Bi4 S2 Se1 [R-3m] by r2SCAN+D4 -> average volume per atom 29 Å³ per atom
Lu16Cu15NiO48 (lutetium copper nickel oxide) [P-1] by r2SCAN+U -> average volume per atom 11 Å³ per atom
MgZn2S3 (magnesium zinc sulfide) [Cc] by r2SCAN -> average volume per atom 21 Å³ per atom
intermetallic LaGaBi2 [P6/mmm] by r2SCAN+rVV10 -> average volume per atom 29 Å³ per atom [expt.: volume = 29.10 Å³/atom (295 K, diffraction)]